Simulation summary

With PET-OMat-S (machine-learned potential), we obtain for SiGe in R-3m (+1% biaxial strain in the (10-10) plane) a volume of 22 Å³/atom.
With DFT-PBE, we obtain for monoclinic SnGeSi2O8 in C2, monoclinic a volume of 16 Å³/atom.
Calculations on orthorhombic Ti2ZrHf2N5 in Imm2, orthorhombic with MACE-MPA-0 (machine-learned potential) yield a volume of 11 Å³/atom.
Calculations on orthorhombic GaSc4In2N7 in Imm2, orthorhombic with MACE-MPA-0 (machine-learned potential) yield a volume of 12 Å³/atom.
With DFT-PBEsol, we obtain for wurtzite LiBr a volume of 25 Å³/atom. Measurements on LiBr (Fm-3m) find a volume of 20.81 Å³/atom (diffraction).
Calculations on cubic ZnLi3 in Fm-3m, cubic with PW91 yield a volume of 16 Å³/atom.
With rev-vdW-DF2, we obtain for orthorhombic GaB3N2As2 in Pmm2, orthorhombic a volume of 15 Å³/atom.
With DFT-PBEsol, we obtain for tetragonal ordered Sc0.8Al0.2N in I4/mmm, tetragonal (pressurized to 7.5 GPa) a volume of 10 Å³/atom.
With DFT-PBE, we obtain for TaN in P63/mmc a volume of 11 Å³/atom. In the lab, TaN (P63/mmc) shows a volume of 9.89 Å³/atom (diffraction).
Calculations on CuPt-ordered GaP0.5As0.5 with MACE-MPA-0+D3(BJ) (machine-learned potential) yield a volume of 22 Å³/atom.
With PET-OMat-S (machine-learned potential), we obtain for rhombohedral RhMo in R-3m, rhombohedral a volume of 15 Å³/atom.
With DFT-PBEsol, we obtain for rhombohedral NbTa2Hf2C5 in R-3m, rhombohedral a volume of 11 Å³/atom.
Calculations on trigonal ordered AlP0.5As0.5 in P3m1, trigonal (under uniaxial strain of -3% in the [0001] direction) with DFT-PBEsol yield a volume of 21 Å³/atom.
With DFT-r2SCAN, we obtain for rhombohedral NbLiS3 in R3c, rhombohedral (-3% (0001) biaxial strain) a volume of 19 Å³/atom.
With PET-OMat-S (machine-learned potential), we obtain for Ge5S2Se3 in R-3m a volume of 22 Å³/atom.
With DFT-r2SCAN, we obtain for orthorhombic ordered TiSi0.5Ge0.5 in Pmmm, orthorhombic (+1% (001) biaxial strain) a volume of 15 Å³/atom.
With PET-MAD-S 1.6 (machine-learned potential), we obtain for V2CoNiSi8 in R3m (+2% biaxial strain in the (0001) plane) a volume of 14 Å³/atom.
Calculations on α-quartz SiO2 in P3_221, trigonal with rSCAN yield a volume of 13 Å³/atom. Experiment gives SiO2 (P3221) a volume of 12.54 Å³/atom (diffraction).
With DFT (LDA), we obtain for tetragonal GaIn2Sb3 in I-4m2, tetragonal a volume of 32 Å³/atom.
With EAM (force field), we obtain for tetragonal AlCo2Ti in P4/mmm, tetragonal (under uniaxial strain of -3% in the [001] direction) (remark: doubtful: it relaxed to a cell whose proportions differ from the given one's by over 8%) a volume of 14 Å³/atom.
Calculations on Heusler Co2MnSb in Fm-3m, cubic with MACE-MPA-0 (machine-learned potential) yield a volume of 13 Å³/atom.
With PBE+U, we obtain for monoclinic FeMnBa4O6 in Cc, monoclinic a volume of 18 Å³/atom.
Calculations on monoclinic Co3Ir3MoNb in Pm, monoclinic with DFT-PBE yield a volume of 13 Å³/atom.
With CHGNet 0.3.0 (machine-learned potential), we obtain for monoclinic NiPtSi2 in P2_1, monoclinic (+2% (001) biaxial strain) a volume of 14 Å³/atom.